Calculated properties

GaPtTi (space group P63/mmc, #194) was studied in PBEsol, where its V/N equals 15.0 A^3/atom.
ZrAg3NaSe2S2 (space group Cmm2, #35) was studied in HSE06, where its V/N equals 27.1 A^3/atom.
Within PBEsol, Ti4AlC2O (space group Amm2) is found to have a V/N of 11.6 A^3/atom.
Ni3ZnO7 (space group R-3) was studied in GAM, where its V/N equals 10.9 A^3/atom.
Within HSE06, SrCa2As2P (space group Amm2) is found to have a V/N of 27.1 A^3/atom.
AlCsTe2 (space group I4/mcm, #140) was studied in PET-MAD-S 1.6 (machine-learned potential), where its V/N equals 37.6 A^3/atom.
Within r2SCAN, Sn2Sc3LaSr2O12 (space group R3, #146) is found to have a V/N of 13.2 A^3/atom.
Within r2SCAN, Ti2Pt2S5O3 (space group Cm) is found to have a V/N of 15.5 A^3/atom.
Within PBEsol, LiTiCo4Si2 (space group P4/mmm) is found to have a V/N of 10.6 A^3/atom.
Within PBEsol, Cs3KSc2In2O8 (space group C2/m) is found to have a V/N of 15.8 A^3/atom.
Ca6Sb5P (space group P31m) was studied in PET-OMat-S (machine-learned potential), where its V/N equals 31.6 A^3/atom.
SnPb4Se2Te3 (space group Cm, #8) was studied in HSE06, where its V/N equals 32.2 A^3/atom.
Zn2Pt4SiGe (space group Pm, #6) was studied in PBEsol, where its V/N equals 15.8 A^3/atom.
Within PET-OMat-S (machine-learned potential), Al4FeMnMo6C4 (space group Cm, #8) is found to have a V/N of 12.7 A^3/atom.
Within r2SCAN, InAuNi2 (space group Fm-3m, #225) is found to have a V/N of 14.4 A^3/atom.
Within r²SCAN+rVV10, Al3FeZr3Si2 (space group P-62m, #189) is found to have a V/N of 16.4 A^3/atom.
Within MEAM (force field), FeSi-type AlPt is found to have a V/N of 14.5 A^3/atom.
Within LDA, BiCaBS4 (space group C2/m, #12) is found to have a V/N of 21.6 A^3/atom.
TiCsO6I (space group P312, #149) was studied in PBEsol, where its V/N equals 17.3 A^3/atom.
Within EAM (force field), L12 Ni3Ti (space group Pm-3m, #221) is found to have a V/N of 12.2 A^3/atom. Measurements on Ni3Ti (P63/mmc) find a volume of 11.67 Å³/atom (diffraction).
RbF2 (space group I4/mmm, #139) was studied in r2SCAN, where its V/N equals 18.7 A^3/atom.
LaHO2 (space group P21/m, #11) was studied in mBEEF, where its V/N equals 13.4 A^3/atom.
Within PET-MAD-S 1.6+D3(BJ) (machine-learned potential), SnHf2S5Se (space group Cm, #8) is found to have a V/N of 23.1 A^3/atom.
Within HSE06, chalcopyrite BeSiAs2 is found to have a V/N of 18.9 A^3/atom.